Computed values

Task: estimate the HSE06 result for ordered Cs₀.₂Rb₀.₂Li₀.₆I (Cm, #8).
Answer: computed bandgap 5.10 eV

Q: What does HISS give for Ba2SrRuO6 (R-3) (remark: not the ground state; doubtful)?
A: The computed bandgap is 1.87 eV.

Measurements on BaFBr (P4/nmm) find an optical gap of 7.6 eV (excitation spectrum threshold).
Q: What does HSE06 give for BaFBr (P-6m2)?
A: The computed bandgap is 5.58 eV.

Task: estimate the rSCAN result for Pt₃S₂ (R32, #155).
Answer: computed bandgap 0.00 eV

In experiments on unstrained GaInO4Zn (phase not stated), the band gap is 3.4 eV.
Q: What does AM05 give for GaInO₄Zn (R3m, #160) (ε_biax = -1% in the (0001) plane)?
A: The computed bandgap is 1.27 eV.

Q: What does rev-vdW-DF2 give for AlAs₅Ga₄InN (Cm, #8)?
A: The computed bandgap is 0.00 eV.

Q: What does TASK give for Mg₂SeTe₅Zn₄ (P3m1, #156)?
A: The computed bandgap is 2.04 eV.

Task: estimate the r2SCAN50 result for ordered In₀.₂Ga₀.₈P₀.₆Sb₀.₄ (R3m, #160) (ε_biax = +1.5% in the (0001) plane).
Answer: computed bandgap 2.28 eV

Q: What does GW (G0W0 from PBE) give for Ca4AsP11 (P1) (+2% biaxial strain in the (100) plane)?
A: The computed bandgap is 1.77 eV.

Task: estimate the HISS result for CdZn3Se3Te (R3m).
Answer: computed bandgap 2.17 eV

Q: What does HSE06+D3(BJ) give for BiCl₆Rh (C2, #5)?
A: The computed bandgap is 2.70 eV.

Task: estimate the PBEsol result for Ag4ICl3 (Pm-3m).
Answer: computed bandgap 0.47 eV